With PBE, we obtain for ZrFe₂PbO₆ in #146 an enthalpy of formation of -1.80 eV per atom.
Calculations on SnAu in #166 with r2SCAN yield an enthalpy of formation of -0.11 eV per atom. As measured, SnAu (P63/mmc) has a formation enthalpy of -30.5 kJ/mol, or -0.158 eV per atom (at 273 K, by metal solution calorimetry).
With PBEsol, we obtain for NiTi₂ZrSi₄ in #6 (remark: doubtful: it includes the strain energy of another functional's geometry) an enthalpy of formation of -0.65 eV per atom.
Calculations on Cd₂SrSi₂ in #164 with r2SCAN yield an enthalpy of formation of -0.03 eV per atom.
With rev-vdW-DF2, we obtain for InN in #194 an enthalpy of formation of 0.32 eV per atom. Experiment gives InN (wurtzite, P63mc) a formation enthalpy of -17.6 kJ/mol (298 K).
With r2SCAN, we obtain for TiHfCN in P4/mmm (remark: doubtful: it includes the strain energy of another functional's geometry) an enthalpy of formation of -1.58 eV per atom.
With r2SCAN, we obtain for SiC in #194 (remark: doubtful) an enthalpy of formation of 0.50 eV per atom. Experiment gives SiC (phase not stated) a formation enthalpy of -0.338 eV/atom (298 K, marked uncertain).
Calculations on FeCuSe₂ in #166 (initial space group R3̄m) with PET-OMat-S (machine-learned potential) yield an enthalpy of formation of -0.02 eV per atom.